DFT results

Crystal	Space group	Theory	Average volume per atom [Å3/atom]	experimental value
CaMg2Cu9	P63/mmc	DFT (r2SCAN)	14	-
ordered EuCo2Ge0.5Si1.5	P4mm, no. 99	DFT (r2SCAN)	16	-
ordered Cs0.75K0.25Se	Immm, no. 71	r²SCAN+rVV10	42	-
Pd3CaP2	C2/m, no. 12	DFT (r2SCAN)	17	-
CuFeIBr3	P1	r²SCAN+U+rVV10	30	-
β-pentalithium aluminate	-	DFT (r2SCAN)	9	volume = 9.35 Å³/atom (diffraction)
NpEuO4	R-3m, no. 166	r²SCAN+U	13	-
La8Sb3P3	C2	r²SCAN+rVV10	29	-
LiRhCd2	Fm-3m	DFT (r2SCAN)	17	-
RhHgKF6	Imma, no. 74	DFT (r2SCAN)	17	-
NiTi2Sb2	P63/mmc, no. 194	DFT (r2SCAN)	18	-
UPd2S4	I41/a, no. 88	DFT (r2SCAN)	20	-
Cu2TlNaF8	I422, no. 97	r²SCAN+U	12	-
IrRu2La6	C2/m, no. 12	DFT (r2SCAN)	29	-
C8HKN4O2	P21/c, no. 14	r²SCAN+rVV10	12	-
ordered InSb0.5As0.5	P-4m2, no. 115	r²SCAN+rVV10	31	-
In2GeF6	Fm-3m, no. 225	DFT (r2SCAN)	17	-
OsNaKCl6	P312, no. 149	r²SCAN+rVV10	28	-
Ni5Sr2Ge4	C2/m, no. 12	DFT (r2SCAN)	18	-
CuRh2Ti3	Cmmm, no. 65	DFT (r2SCAN)	15	-
Al4NiSc5	P4/mmm, no. 123	DFT (r2SCAN)	18	-
FrTiVF6	Imma	r²SCAN+U	17	-
TiHf5C6	C2/m, no. 12	DFT (r2SCAN)	12	-
CoK2O2	P21/c, no. 14	r²SCAN+U	19	-
Au2RhBa6	P21/c, no. 14	DFT (r2SCAN)	43	-
YZrCu	P4/nmm	DFT (r2SCAN)	23	-
MgHfTeO6	P-31c	DFT (r2SCAN)	12	-
MnCsI2Cl	P4/mmm, no. 123	r²SCAN+U+rVV10	35	-
GaPt2Hf2Sb	I-42d, no. 122	DFT (r2SCAN)	20	-
BiAuTe2	R-3m	r²SCAN+rVV10	28	-
Rb2XeF8	Imm2	DFT (r2SCAN)	17	-
Ir3RhCa2Ge4	P-4m2, no. 115	DFT (r2SCAN)	18	-